| crystal | symmetry | case | lab value | theory | remark | result |
|---|---|---|---|---|---|---|
| La3Ni8Au | Cm | neutral La vacancy (next to 3 Au, 1 La and 12 Ni), 36-atom cell | - | r2SCAN+SOC | doubtful: a label or description may not fit the structure that was computed | density of states within about 0.4 eV of the Fermi energy 0.800 states/eV per atom |
| CuInSnTe2Se2 | P1 | - | - | DFT-PBEsol | - | average volume per atom 28.7 A^3/atom |
| GaAlS3 | Cmc21 | - | - | r2SCAN+D3(BJ) | - | average volume per atom 19.5 A^3/atom |
| La2Co3PtAs4 | P-4m2 | neutral arsenic vacancy defect (site 3 of 3), 30-atom supercell | - | DFT-r2SCAN | - | average outward relaxation of the first-neighbor shell around the defect -0.151 Å; maximum host-atom displacement Δr_max 0.314 Å |
| Sc3FeIn3Ge2 | P31m | neutral In-on-Sc antisite, 27-atom cell, from the pure elements | - | DFT (LDA) | doubtful: it includes the strain energy of another functional's geometry | E_f 2.27 eV |
| AgHS | Aem2 | sheet, 1 layer | - | r2SCAN+D3(BJ) | - | cleaving energy 0.33 J m⁻² |
| Pb2CdTe3 | Immm | - | - | PET-OMat-S (machine-learned potential) | - | ΔEf -0.36 eV per atom |
| BeH2 | I-42d | (110) slab, 8.3 Å thick film | - | PET-OMat-S (machine-learned potential) | - | γ_surf 0.92 J m⁻² |
| NbPd14Al | P4/mmm | neutral O interstitial, 32-atom cell, from the pure elements | - | MS0 | doubtful: it includes the strain energy of another functional's geometry | E_f -0.02 eV |
| TiSi | Cmmm | (100) slab, 16.2 Å thick film | - | DFT-r2SCAN | - | vacuum work function 3.83 eV |
| HfTi2Te4Se2 | C2/c | - | - | vdW-DF | - | density of states within about 0.4 eV of the Fermi energy 0.465 states/eV per atom |
| K4CdBi2 | R-3m | neutral bismuth vacancy defect, 28-atom supercell | - | B1WC | - | theoretical widest DOS gap near the Fermi level EF 0.758 eV; net spin magnetic moment per cell 1 μ_B; largest atomic spin magnetic moment 0.055 μ_B |
| CoCuInBi | Pmc21 | - | - | DFT-HSE06 | - | theoretical band gap 0.00 eV |
| NbCu2Zn3 | P4/mmm | tin incorporated on the zinc sublattice (14-fold site), 1 in every 12 substituted | - | optPBE-vdW | - | density of states within about 0.4 eV of the Fermi energy 0.344 states/eV per atom |
| Ta4Al2CN | P-3m1 | neutral O interstitial, 32-atom cell | - | AM05 | - | density of states within about 0.4 eV of the Fermi energy 0.315 states/eV per atom |
| ZrCoZn | P-62m | (10-10) slab, 17.6 Å thick film | - | DFT-HSE06 | - | vacuum work function 3.60 eV |
| Mg2TiO4 | P4122 | arsenic incorporated on the magnesium sublattice (6-fold site), 1 in every 8 substituted | - | DFT-r2SCAN | - | theoretical electronic gap between occupied and empty levels 0.415 eV |
| BaSrPdAl | R3m | (11-20) slab, 11.0 Å thick film | - | DFT-HSE06 | - | density of states within about 0.2 eV of the Fermi energy 0.764 states/eV per atom |
| stannite Cu2ZnSiTe4 | I-42m | S substituting for Te, 1 in 16 | - | r2SCAN+D3(BJ)-ATM | - | substitution energy -0.64 eV |
| MgPdAuZn | F-43m | - | - | PET-OMat-S (machine-learned potential) | - | G_Hill 18.56 GPa; polycrystalline Young's modulus (Hill) 52.60 GPa; C11 107.2 GPa; C12 104.3 GPa; C44 55.06 GPa; νH 0.417 |
| Ta2RuAl3 | P63/mmc | (10-10) surface, 4.4 Å film | - | r2SCAN+SOC | - | density of states within about 0.2 eV of the Fermi energy 0.583 states/eV per atom |
| AgCrTiS4 | I212121 | neutral Ag vacancy, 28-atom cell, from the pure elements | - | DFT-PBEsol | - | E_f 0.60 eV |
| Zr2VCo3 | P63/mmc | (10-10) surface, 4.3 Å film | - | DFT-r2SCAN | doubtful | average nearest-neighbor distance 2.478 Å; film thickness (nucleus to nucleus) 3.196 Å; smallest interatomic separation 2.343 Å |
| TiRuRhZn | - | (110)-cut slab, t ≈ 8 Å, outermost Rh atoms replaced with Ir | - | mBEEF | - | vacuum work function 4.78 eV |
| TiV3 | P4/nmm | (100) slab, 8.9 Å thick film | - | DFT (LDA) | - | density of states within about 0.2 eV of the Fermi energy 1.312 states/eV per atom |
| V2FePt6 | P-62m | (10-10) surface, 19.1 Å film | - | DFT-r2SCAN | not the ground state | density of states within about 0.2 eV of the Fermi energy 0.743 states/eV per atom; spin polarization P close to the Fermi level 5.87 %; largest atomic spin magnetic moment 3.416 μ_B |
| CdRh4Zn2Ge | P4/mmm | - | - | DFT-PBEsol | - | average volume per atom 13.9 A^3/atom |
| Nb2Te | P4/nmm | - | - | r2SCAN+D3(BJ) | - | a 3.472 Å; unit-cell parameter c 10.62 Å; crystallographic density Dx 8.132 g/cm³; average nearest-neighbor distance 2.857 Å; mean interlayer distance 10.62 Å |
| TeSeO4 | Pmc21 | - | TeSeO4 (P1): volume 15.14 Å³/atom (diffraction) | HSE06+D3 | - | average volume per atom 15.1 A^3/atom |
| AgBSe2 | P-1 | isolated sheet, 1-layer-thick film | - | DFT (LDA) | doubtful: it includes the strain energy of another functional's geometry | ΔEf 0.11 eV per atom |
| stannite Cu2CdSnSe4 | I-42m | Sc substituting for Cu, 1 in 10 | - | PBE0 | - | theoretical electronic gap between occupied and empty levels 0.000 eV |
| Ti8Ir2Ga | C2/m | (110) slab, 8.2 Å thick film | - | DFT-HSE06 | - | theoretical band gap 0.00 eV |